Computed values

Mg3BaO4 (space group Pm-3m) by RPA@r2SCAN (remark: doubtful: the cell and its end members may not have kept one structure) → mixing enthalpy with respect to Fm-3m MgO and Fm-3m BaO 708.1 meV atom⁻¹
Al3Rh (space group Pm-3n) by r²SCAN → N(E) within ~0.2 eV of EF 0.155 states/eV per atom
Al2In2NP3 (space group Pmm2), +1.5% [010] uniaxial strain by HSE06 → volume 20.0 Å^3/atom
MgZn3TeS2Se (space group Amm2) by HSE06 → polycrystalline longitudinal sound velocity 4.603 km s⁻¹, speed of sound (shear waves, polycrystal) 2.421 km s⁻¹, elastic Debye temperature θD 280.8 K
Sc3Pd2Ni (space group P4/mmm), -2% uniaxial strain along [110] by MACE-MPA-0 (machine-learned potential) → lowest q = 0 optical phonon frequency ν_opt (minus sign if imaginary) 71.71 cm⁻¹
IrPtLaP2 (space group I-4m2) by HSE06 → lowest q = 0 optical phonon frequency ν_opt (minus sign if imaginary) 69.17 cm⁻¹
B2 AlRh, -2% (110) biaxial strain by HSE03 → lowest q = 0 optical phonon frequency ν_opt (minus sign if imaginary) 273.6 cm⁻¹
TiHf2N3 (space group I4/mmm) by HSE06 → N(E) within ~0.2 eV of EF 0.274 states/eV per atom
MoSi2-type Au2Al (space group I4/mmm), -0.8% uniaxial strain along [110] by PET-OMat-S (machine-learned potential) (remark: without LO-TO splitting) → top zone-centre optical mode 195 cm⁻¹
ZnPd2Sc3 (space group P4/mmm) by PET-OMat-S (machine-learned potential) → lowest q = 0 optical phonon frequency ν_opt (minus sign if imaginary) 81.64 cm⁻¹
Mn4Pd3Pt (space group P4/mmm) by PET-OMat-S (machine-learned potential) (remark: not the ground state) → bulk elastic modulus 120 GPa
TiGeO4 (space group Pmn21) by GGA-PBEsol → lowest q = 0 optical phonon frequency ν_opt (minus sign if imaginary) 98.49 cm⁻¹
Cu2RuW (space group I-4m2) by GGA-PBEsol → ΔHf 0.17 eV per atom
Au2AgTeSe3I (space group Cm), +1.5% [001] uniaxial strain by GGA-PBEsol → volume 27.0 Å^3/atom
Cu2SrGe (space group R-3m) by GGA-PBEsol → electrical resistivity at 300 K 20.4 μΩ cm
Ag6Sc3Y (space group Amm2) by r²SCAN → N(E) within ~0.4 eV of EF 0.637 states/eV per atom, highest Gamma-point phonon wavenumber of the calculated cell 210.5 cm⁻¹, mixing enthalpy with respect to I4/mmm Sc2Ag3 and I4/mmm Y2Ag3 11.05 meV atom⁻¹
AlInWO6 (space group P312), -1% biaxial strain in the (10-10) plane by r2SCAN+D3(BJ) → calculated band-gap energy 2.73 eV
Zr3As (space group Pm-3n) by PET-OMat-S (machine-learned potential) → Hill-averaged shear modulus GH 34.52 GPa, Young's modulus E in the Hill approximation 92.84 GPa, elastic constant C11 198.5 GPa, elastic constant C12 50.18 GPa, elastic constant C44 19.52 GPa, Poisson's ratio (Hill) 0.345
Sr4PBiO (space group I4mm) by RS-DDH → calculated band-gap energy 1.79 eV
Sr5SSe4 (space group I4/mmm), at 1 GPa by r2SCAN+D4 → mean high-frequency relative permittivity 4.648, n∞ (orientational average) 2.156, birefringence Δn (ne − no) -0.002
InBr2I (space group C2/m) by rVV10 → bulk elastic modulus 15 GPa
IrMoNbZr (space group F-43m) by HSE06 → calculated band-gap energy 0.00 eV
AgAlO2 (space group P63/mmc), +0.75% biaxial strain in the (11-20) plane by r2SCAN+D3(BJ) → volume 11.0 Å^3/atom [measured: unstrained AgAlO2 (P63/mmc): volume = 11.09 Å³/atom (diffraction)]
Sn2CdBeSbAs3 (space group Cm), -3.6% (001) biaxial strain by GGA-PBEsol → E_strained − E_unstrained 18.39 meV atom⁻¹, mean in-plane stress σ∥ (positive = tensile) -3.275 GPa